Nb₂WAu₂ in #139 by DFT (r2SCAN) → G-modulus 78 GPa, tensile modulus 209 GPa
MnNi₃Be₂ in #123 by DFT (r2SCAN) → atomic volume 9.7 Å^3/atom
BaCuF2 in Fm-3m by DFT-PBE → net magnetization 0.00 μB per atom
MoBeB in #187 by DFT (r2SCAN) → atomic volume 9.3 Å^3/atom
double perovskite Ba₂DySbO₆ by DFT (r2SCAN) (remark: 4f moments left out) → net magnetization 0.00 μB per atom
GdCuO2 in R-3m by DFT-PBE → incompressibility 111 GPa
Li3AlN2 in Pn-3m by hybrid DFT (HSE06) → calculated band gap Eg 3.52 eV; vs experiment: Li3AlN2 (Ia-3): band gap 4.4 eV (direct)
BeCrN₂ in #186 by DFT (r2SCAN) → D_calc 4.88 g/cm3, E_hull (compound itself excluded from the hull) 167 meV per atom, E_coh 4.99 eV/atom
CaY₂Te₄ in #166 by DFT-PBE → calculated band gap Eg 1.27 eV
Tl₂Te in #164 by r2SCAN+rVV10 → formation energy from the elements -0.32 eV/atom; vs experiment: Tl2Te (C2/c): formation enthalpy -92 kJ/mol, or -0.318 eV/atom (298 K)
KInSn2Se6 in P1 by r2SCAN+rVV10 → calculated band gap Eg 1.62 eV
Bi₂Al₅Se₈Br₅ in #156 by r2SCAN+D4 → D_calc 4.62 g/cm3, E_hull (compound itself excluded from the hull) 32 meV per atom
Pb₂ZrO₆ in #162 by HSE06+D3 → calculated direct band gap 2.55 eV, D_calc 7.89 g/cm3, E_hull (compound itself excluded from the hull) 310 meV per atom
YAuO2 in P63/mmc by hybrid DFT (HSE06) → calculated band gap Eg 3.64 eV
NaBe₄As₃ in #63 by DFT-PBE → D_calc 3.77 g/cm3, E_hull (compound itself excluded from the hull) -7 meV per atom, E_coh 3.33 eV/atom
NdMgPt in #189 by DFT (r2SCAN) → atomic volume 22.5 Å^3/atom; vs experiment: volume 22.20 Å³/atom (diffraction)
KCuSe in #129 by DFT (r2SCAN) → D_calc 4.41 g/cm3, E_hull (compound itself excluded from the hull) 90 meV per atom, E_coh 3.15 eV/atom
FeF₄ in #14 by DFT (r2SCAN) → formation energy from the elements -2.19 eV/atom
CsInTe₂ in #140 by DFT (r2SCAN) → formation energy from the elements -0.93 eV/atom
monoclinic ZnWO₄ by hybrid DFT (HSE06) → calculated band gap Eg 4.40 eV
Mn3PtBe in P212121 by DFT (r2SCAN) → D_calc 9.07 g/cm3, E_coh 4.23 eV/atom
CuB2PS2 in Cc by r2SCANh → calculated direct band gap 2.09 eV, D_calc 3.55 g/cm3, E_hull (compound itself excluded from the hull) 150 meV per atom
Cr₃B₂O₈ in #166 by DFT-PBE → D_calc 4.67 g/cm3, E_hull (compound itself excluded from the hull) 163 meV per atom, E_coh 5.78 eV/atom, density of states at the Fermi level 0.41 per eV per atom
K₂CoI₄ in #11 by r2SCAN+rVV10 → maximum magnetic moment on an individual atom 2.45 μB, μ0M 0.00 T, energy of the lowest non-ferromagnetic order relative to the ferromagnetic state -5 meV per magnetic atom
Ce₃Ta₂N₆ in #139 by DFT (r2SCAN) → D_calc 8.99 g/cm3, E_hull (compound itself excluded from the hull) -41 meV per atom, E_coh 6.76 eV/atom, density of states at the Fermi level 0.50 per eV per atom
Mn₂V₄O₁₃ in #12 by r2SCAN+U → formation energy from the elements -2.13 eV/atom
MnCrO₂(OH)₂ in #14 by r2SCAN+U → maximum magnetic moment on an individual atom 3.46 μB, μ0M 1.27 T, energy of the lowest non-ferromagnetic order relative to the ferromagnetic state 10 meV per magnetic atom
CoPd in #187, double counting: fixed, kelvin: 600 by PBEsol+DMFT at 600 K with a fixed double counting, paramagnetic → charge gap of the paramagnetic DMFT solution 0.0 eV, DFT+DMFT mass enhancement factor 3.9, Sommerfeld coefficient γ per formula unit from DMFT 69.6 mJ/(mol K²), maximum single-axis long-lived local moment of the paramagnetic phase from DMFT 1.6 μB, largest instantaneous local magnetic moment along one axis from DMFT 1.91 μB; vs experiment: Pd0.5Co0.5 (alloy): band gap 0 eV (metallic, no gap)
TaON in P21/m, compare: structure by DFT-PBE → electronic band gap at the PBE level 1.95 eV; vs experiment: TaON (P21/c): band gap 2.29 eV
NaCuF₃ in #15 by DFT (r2SCAN) → net magnetization 0.00 μB per atom
MgBeI₄ in #88 by hybrid DFT (HSE06) → calculated band gap Eg 4.42 eV
Ni₃CuBe₂Si₂ in #115 by DFT (r2SCAN) → formation energy from the elements -0.39 eV/atom